Simulation summary

monoclinic In2Se5 (C2/c)
functional: r2SCAN+rVV10
energy of formation: -0.46 eV/atom

tetragonal CrRhZr2 (P4/mmm)
functional: r2SCAN meta-GGA
mean Bader basin volume (Zr): 14.8 Å³
mean Bader basin volume (Cr): 18.4 Å³
mean Bader basin volume (Rh): 22.0 Å³

tetragonal InLa5Ru (P4/mmm), recoil-free γ-ray resonance absorption by ruthenium-99
functional: r2SCAN meta-GGA
isomer shift against Ru metal (Ru): 0.17 mm/s
quadrupole coupling (Ru): -0.19 mm/s
field gradient Vzz (Ru): -2.51 ×10²¹ V/m²
field gradient's asymmetry (Ru): 0.00

monoclinic InIrSe3 (C2/m)
functional: r2SCAN shifted to the HSE06 gap
refractive index at 589 nm (at 48° from c): 4.10
refractive index at 589 nm (at 24° from a): 4.42
refractive index at 589 nm (along b): 4.79

monoclinic AgAlLa (C2/m)
functional: r2SCAN meta-GGA
remark: metallic, and in good metals electrons carry most of the heat
bulk over shear modulus: 2.18
longitudinal sound speed: 4.00 km/s
transverse sound speed: 2.13 km/s
mean sound speed: 2.38 km/s
Debye temperature: 245 K
minimum lattice thermal conductivity: 0.55 W/(m K)

monoclinic Au2Zn5 (C2/c)
functional: r2SCAN meta-GGA
energy of formation: -0.16 eV/atom

trigonal CGe2Hf4N (P-3m1)
functional: r2SCAN meta-GGA
nearest neighbours (Hf–N): 2.25 Å
nearest neighbours (Hf–C): 2.27 Å
nearest neighbours (Hf–Ge): 2.82 Å

DyVO4 (I41/a)
functional: r2SCAN meta-GGA
volume: 11.7 Å³/atom
observed: DyVO4 (I41/amd): volume = 13.34 Å³/atom (diffraction)